Computed values

compound; space group; case; method; remark; result; measured
TiN (001); -; 8.4 Å film; DFT-LDA; -; electronic DOS in a window of about ±0.2 eV centered on the Fermi energy 0.508 states/eV per atom; -
In2Ga3AlN6; P3m1; -; GGA-PBEsol; -; "cell parameter a 3.278 angstrom; lattice parameter c 16.16 angstrom"; -
Sc6Se3Te2S4; -; sheet; GGA-PBEsol; -; "mean distance to the closest neighbouring atom 2.574 angstrom; separation of the outermost nuclei along the surface normal 6.495 angstrom; cell parameter a 6.613 angstrom; unit cell dimension b 11.46 angstrom; Te–neighbour distance averaged over the 3 closest atoms 2.850 angstrom; S–neighbour distance averaged over the 3 closest atoms 2.610 angstrom"; -
ZrSiO4; I41/amd; (110) surface, 7.0 Å film; rigid-ion Morse (force field); -; surface energy per unit area 2.28 J/m2; -
chalcopyrite CuInS2; I-42d; (110) surface, 7.8 Å film; HSE; -; calculated direct gap Eg,dir 1.763 eV; bulk CuInS2 (tetragonal, I-42d): band gap 1.5 eV (direct)
TiNiGe (010); Pnma; 5.6 Å film; r²SCAN; -; "mean distance to the closest neighbouring atom 2.395 angstrom; film thickness t from the outermost nuclear positions 4.231 angstrom; separation of the closest pair of atoms 2.313 angstrom"; -
theta-Al2O3 (001); C2/m; 11.0 Å film; GGA-PBE; -; surface energy per unit area 1.41 J/m2; Al2O3 (phase not stated): mean surface energy 0.905 J/m² (polycrystal)
MgZnO2; P-4m2; neutral Mg on the Zn site (MgZn), 32-atom cell, from the pure elements; SevenNet-l3i5+D3(BJ) (machine-learned potential); -; ΔEf -2.44 eV; -
SrAl2Si2 (10-11); P-3m1; 13.1 Å film; GGA-PBEsol; doubtful: it includes the strain energy of another functional's geometry; surface energy per unit area 0.98 J/m2; -
Ni; -; -; GGA-PBEsol; -; "electronic DOS in a window of about ±0.2 eV centered on the Fermi energy 1.585 states/eV per atom; Fermi velocity averaged over the Fermi surface 2.936 10⁵ m/s; spin polarization near the Fermi level -78.97 %; max. atomic spin moment ms 0.611 Bohr magnetons"; ordered moment 0.6 μB (for Ni, reduced to saturation at 0 K)
tetragonal WSi2 (001); -; 11.8 Å film; GGA-PBEsol; -; calculated energy gap 0.00 eV; WSi2 (hexagonal, P6222): band gap 0.4 eV (film, resistivity vs temperature)
Al2CS (11-20); R3m; 10.4 Å film; r²SCAN; -; valence band maximum below the vacuum level 4.82 eV; -